First-principles data

| Formula | Symmetry | Case | lab value | Theory | Mean atomic volume [Å3/atom] |
|---|---|---|---|---|---|
| Sb (elemental antimony) | Fm-3m | - | volume = 24.49 Å³/atom (diffraction) | LDA | 25.8 |
| CuAg2Se | C2/m | - | - | MACE-MPA-0 (machine-learned potential) | 18.5 |
| MoCu2O4 | C2/c | - | - | PBEsol | 14.1 |
| Ba2La2S5 | Ima2 | - | - | PBEsol | 31.9 |
| PtCo5MoTi | Pmm2 | - | - | PBEsol | 11.7 |
| Ca5Ga2P4 | Cmce | at 8 GPa | - | PBEsol | 22.1 |
| ZnPb3Se2Te2 | Cmmm | - | - | MACE-MPA-0 (machine-learned potential) | 30.4 |
| Ni7Rh | Fm-3m | (001) biaxial strain, ε = -0.8% | - | LDA | 10.5 |
| PtNiRuV | Pmmm | - | - | r2SCAN | 13.0 |
| PbCoZrLi | P4_222 | - | - | r²SCAN+rVV10 | 16.6 |
| C4H4I2HgN2 | C2/c | - | - | rVV10 | 16.7 |
| A15 PdV3 | - | uniaxial strain ∥ [111]: +0.5% | unstrained PdV3 (Pm-3n): volume = 13.96 Å³/atom (diffraction) | r2SCAN | 13.7 |
| BiHfSr2O6 | P2_1/c | - | - | MACE-MPA-0 (machine-learned potential) | 15.0 |
| Cu6Co3TiZr2 | Fmmm | - | - | PBEsol | 12.7 |
| NiLiO6I | P312 | - | - | HSE06 | 10.9 |
| Ca2CdPBi | Cmc2_1 | uniaxial strain ∥ [100]: -1.5% | - | r2SCAN | 27.0 |